DFT results

KNdO2 (R-3m); PBE; unit-cell edge length a: 3.625 Å; lattice parameter c: 18.79 Å; calculated density: 5.018 g/cm³; mean nearest-neighbour distance: 2.517 Å; shortest interatomic distance d_min: 2.403 Å [lab value: a = 3.59, c = 18.65 Å (α-NaFeO2 type, X-ray powder diffraction), density = 5.15 g/cm³ (α-NaFeO2 type, powder, directly measured, not X-ray density)]
Hf2N5Ti2Zr (Imm2); r2SCAN; unit-cell edge length a: 3.136 Å; unit cell dimension b: 4.448 Å; lattice parameter c: 15.64 Å; calculated density: 9.348 g/cm³; mean nearest-neighbour distance: 2.184 Å; average distance d_avg from Ti to the 6 nearest atoms: 2.194 Å
ordered Sn0.2Ge0.8Te (Cm), Bi_Te defect (site 3 of 3), 20% Bi substitution; r2SCAN; unit-cell edge length a: 7.240 Å; unit cell dimension b: 21.03 Å; lattice parameter c: 4.571 Å; mean distance between the dopant and its 6 nearest neighbours: 3.103 Å; change in average atomic volume: 0.581 %
CoNi (R-3m); PBEsol; unit-cell edge length a: 2.449 Å; lattice parameter c: 12.08 Å; calculated density: 9.339 g/cm³; mean nearest-neighbour distance: 2.449 Å; shortest interatomic distance d_min: 2.449 Å
LaSbTe (P4/nmm); PBE; unit-cell edge length a: 4.424 Å; lattice parameter c: 9.642 Å; calculated density: 6.834 g/cm³; mean nearest-neighbour distance: 3.214 Å; shortest interatomic distance d_min: 3.128 Å [lab value: a = 4.399, c = 9.566 Å (single crystal, 273 K, single-crystal X-ray diffraction)]
trigonal GeSb4Te7; rev-vdW-DF2; unit-cell edge length a: 4.305 Å; lattice parameter c: 23.64 Å [lab value: a = 4.21, c = 23.65 Å (hexagonal)]
alpha-Ge3N4, C_N defect (site 4 of 4), 1/16 substitution; PBE; unit-cell edge length a: 8.329 Å; lattice parameter c: 6.004 Å; mean distance between the dopant and its 3 nearest neighbours: 1.917 Å; change in average atomic volume: 0.817 %
MgO3Zn2 (P3m1), Cu_Zn defect (site 1 of 2), 1/8 substitution; r2SCAN; unit-cell edge length a: 3.220 Å; lattice parameter c: 7.896 Å; mean distance between the dopant and its 4 nearest neighbours: 1.987 Å; change in average atomic volume: -0.195 %